Calculated properties

TaNb2N3 [No. 38] by PBEsol -> mean atomic volume 11 Å³ per atom
Hf2TaN3 [No. 12] by LDA -> mean atomic volume 11 Å³ per atom
Ga2AlN3 [No. 119], -1.6% uniaxial strain along [110] by WC -> mean atomic volume 11 Å³ per atom
Cs3RbS2 [No. 115], at 0.5 GPa by r2SCAN -> mean atomic volume 43 Å³ per atom
Ca2Pd3Zn [No. 166] by r2SCAN+SOC -> mean atomic volume 19 Å³ per atom
Cu4TiTe4 [No. 121], +0.75% uniaxial strain along [110] by r2SCAN -> mean atomic volume 24 Å³ per atom
Ti2Ta3 [No. 12] by OFR2 -> mean atomic volume 17 Å³ per atom
Ca4TeSeF4 [No. 65], +3% biaxial strain in the (001) plane by HSE06 -> mean atomic volume 19 Å³ per atom
CuFeSb [No. 129] by PET-OMat-S (machine-learned potential) -> mean atomic volume 16 Å³ per atom
SiBr3 [No. 148], at 4 GPa by HSE06+D3 -> mean atomic volume 27 Å³ per atom [experiment: SiBr3 (C2/m) at ambient pressure: volume 33.76 Å³/atom (173 K, diffraction)]
KVF2Cl2 [No. 123] by PET-OMat-S (machine-learned potential) -> mean atomic volume 22 Å³ per atom
Sr4GeS5 [No. 79] by r2SCAN -> mean atomic volume 27 Å³ per atom
HfMnFeP2 [No. 22] by r2SCAN+rVV10 -> mean atomic volume 13 Å³ per atom
LaCl2Br [No. 166] by r2SCAN+rVV10 -> mean atomic volume 28 Å³ per atom
Ge3C [R3m] by PET-OMat-S (machine-learned potential) -> mean atomic volume 18 Å³ per atom
InAlB2Sb2P2 [No. 25] by HSE06 -> mean atomic volume 20 Å³ per atom
Rb2AuBr [P4/mmm] by PBEsol -> mean atomic volume 33 Å³ per atom
MgCdSe2 [No. 160] by PET-OMat-S (machine-learned potential) -> mean atomic volume 28 Å³ per atom
L21 TiCu2Al, -1.5% uniaxial strain along [110] by vdW-DF2 -> mean atomic volume 14 Å³ per atom [experiment: unstrained TiCu2Al (Fm-3m): volume 13.66 Å³/atom (diffraction)]
AgAu [No. 51] by HSE06 -> mean atomic volume 18 Å³ per atom
PtSeSO8 [No. 8] by optB88-vdW -> mean atomic volume 14 Å³ per atom
Sr3Al2O6 [No. 139], +0.8% biaxial strain in the (001) plane by PET-OMAD-S+D3(BJ) (machine-learned potential) -> mean atomic volume 13 Å³ per atom
LiCuInAlSe4 [No. 82] by HSE06 -> mean atomic volume 24 Å³ per atom
GaAlP2 [Pmn21] by LDA -> mean atomic volume 20 Å³ per atom
CsRbK2ZnSb2 [R3m] by HSE06 -> mean atomic volume 48 Å³ per atom
L21 MnNi2Ga by r2SCAN -> mean atomic volume 12 Å³ per atom
Mo4ZnGaC2 [No. 187] by LDA -> mean atomic volume 13 Å³ per atom
V6PtIn [No. 200] by MACE-MPA-0 (machine-learned potential) -> mean atomic volume 15 Å³ per atom
ScCoFeGe2 [No. 119], -0.75% biaxial strain in the (001) plane by LDA -> mean atomic volume 14 Å³ per atom
Ca2PdAu [Immm] by OFR2 -> mean atomic volume 22 Å³ per atom
Cd4SnSe5 [No. 139] by PET-MAD-S 1.6 (machine-learned potential) -> mean atomic volume 24 Å³ per atom
GaAl2As2Sb [No. 44], +3.6% biaxial strain in the (010) plane by r2SCAN+D4 -> mean atomic volume 26 Å³ per atom